First-principles data

1. Y2IrSi (010) surface (Amm2, no. 38), t_film = 10.3 Å: optB88-vdW computed band gap 0.00 eV
2. La6PtZn5 (Cmmm), (010) surface, 7.8 Å film: vdW-DF3-opt1 work function Φ 3.35 eV
3. HfZr4N (P-1), (110) surface, 3.7 Å film: DFT (PBEsol) density of states within about 0.2 eV of the Fermi energy 1.351 states/eV per atom
4. Rb2ZrCl4Br2 (101) surface (I4/m, no. 87), t_film = 11.9 Å: GAM computed band gap 3.24 eV; vs experiment: bulk Rb2ZrCl4Br2 (alloy, Fm-3m): optical gap 3.78 eV (optical band gap)
5. Sc4InAlN6 (P2/m, no. 10), substitutional Cd on the Al site (CdAl), on 1 of 4 sublattice sites: r2SCAN meta-GGA computed largest spacing between adjacent energy levels near the Fermi level 1.373 eV, computed energy separation between the highest filled and lowest empty states 0.000 eV
6. Ni3Au2Zn3 (P-4m2, no. 115), substitutional Li on the Au site (LiAu) (next to 4 Ni and 8 Zn), x_Li = 12.5%: WC (remark: doubtful: the k-mesh, or the interpolation on it, may be too coarse) density of states within about 0.4 eV of the Fermi energy 0.600 states/eV per atom
7. WInO4 (010) surface (Cmmm, no. 65), t_film = 7.0 Å: HSE06 hybrid DFT density of states within about 0.2 eV of the Fermi energy 0.356 states/eV per atom
8. CaAuP (P63/mmc), Sn substituting for P, 1 in 8: DFT (PBEsol) (remark: doubtful) net spin magnetisation per cell 0.359 Bohr magnetons, maximum local spin moment 0.040 Bohr magnetons
9. ZnO (F-43m), H substituting for O, 6.25% H: HSE06 hybrid DFT computed largest spacing between adjacent energy levels near the Fermi level 2.752 eV, computed energy separation between the highest filled and lowest empty states 0.000 eV; vs experiment: undoped ZnO (zinc blende, F-43m): band gap 3.27 eV
10. M-type GdTaO4 (C2/c), (110) surface, 9.6 Å film: HSE06 hybrid DFT E_vac − E_VBM 6.18 eV
11. Ti2PdN (11-20) surface (P63/mmc, no. 194), t_film = 7.4 Å: r2SCAN meta-GGA surface energy per unit area 2.19 J m⁻²
12. Y4Sc2O9 (C2/m, no. 12), neutral vacant Sc site (VSc), 30-atom supercell, referenced to the pure elements: DFT (PBEsol) ΔE_f 10.62 eV
13. CsKZnSn (Amm2, no. 38), neutral vacant Cs site (VCs), 32 atoms per supercell: r2SCAN meta-GGA net spin magnetisation per cell 0.999 Bohr magnetons, maximum local spin moment 0.075 Bohr magnetons
14. TaNb2Si2 (P4/mbm): r2SCAN meta-GGA incompressibility 211 GPa
15. BaHgAsF (100) surface (P4/nmm, no. 129), t_film = 8.9 Å: WC computed band gap 0.65 eV
16. CsAuF6 (11-20) surface (R-3m, no. 166), t_film = 16.1 Å: TM electron affinity χ 6.06 eV
17. Zr3Ag5 (P4/mmm, no. 123): PET-MAD-S 1.6 (machine-learned potential) (remark: doubtful: it relaxed to a cell whose proportions differ from the given one's by over 8%) mean atomic volume 19.6 Å³/atom
18. Zr3NiIrPdAl3 (P-6, no. 174): r2SCAN meta-GGA ρ_calc 7.742 g/cm^3, mean nearest-neighbour distance 2.638 angstrom, a-axis lattice constant 7.109 angstrom, unit-cell edge length c 3.489 angstrom, mean bond length at the Ir site for 9-fold coordination 2.753 angstrom, mean bond length at the Ni site for 9-fold coordination 2.716 angstrom
19. HfTa2MoC4 (I-4m2, no. 119), neutral vacant Mo site (VMo), 32 atoms per supercell: HSE06 hybrid DFT density of states within about 0.4 eV of the Fermi energy 0.238 states/eV per atom
20. Y2PtTe (R-3m, no. 166): HSE06 hybrid DFT computed band gap 0.00 eV
21. Mo2Rh4CoNi (Ima2): DFT (PBEsol) mean atomic volume 13.1 Å³/atom
22. Ca3STe2 (P-3m1): HSE06 hybrid DFT computed band gap 2.22 eV
23. CaRuCoSi2 (I-4m2, no. 119): r2SCAN meta-GGA density of states within about 0.4 eV of the Fermi energy 0.472 states/eV per atom
24. Mn2CoNi (I-4m2, no. 119): r2SCAN meta-GGA (remark: doubtful: it relaxed to a cell whose proportions differ from the given one's by over 8%) mean atomic volume 12.4 Å³/atom
25. Y2RuIn3 (10-10) surface (P63/mmc, no. 194), t_film = 5.0 Å: DFT (PBEsol) surface energy per unit area 1.12 J m⁻²
26. Ti2S3 (P-31c, no. 163), neutral vacant Ti site (VTi) (site 2 of 3), 40 atoms per supercell: DFT (PBEsol) density of states within about 0.4 eV of the Fermi energy 0.572 states/eV per atom
27. MoAlCu4 (C2, no. 5): PET-OMat-S (machine-learned potential) mean atomic volume 13.2 Å³/atom
28. MgCdZnS3 (Cm, no. 8), neutral vacant Cd site (VCd), 36 atoms per supercell: HSE06 hybrid DFT computed largest spacing between adjacent energy levels near the Fermi level 2.503 eV, net spin magnetisation per cell 2 Bohr magnetons, maximum local spin moment 0.484 Bohr magnetons
29. NbW3S6Te2 (Cm, no. 8), neutral vacant S site (VS) (site 4 of 6), 24-atom supercell, referenced to the pure elements: rVV10 ΔE_f 3.69 eV
30. PtNi2Si3 (R3m, no. 160): HSE06 hybrid DFT computed band gap 0.00 eV
31. YRhAl5 (P4/mmm, no. 123), neutral He at an interstitial site (He_i), 56 atoms per supercell: r2SCAN meta-GGA (remark: doubtful) density of states within about 0.4 eV of the Fermi energy 0.227 states/eV per atom
32. InAs (001) surface (P42/mnm, no. 136), t_film = 10.8 Å: WC E_vac − E_VBM 4.82 eV; vs experiment: InAs (F-43m): ionisation energy 5.3 eV (photoemission threshold)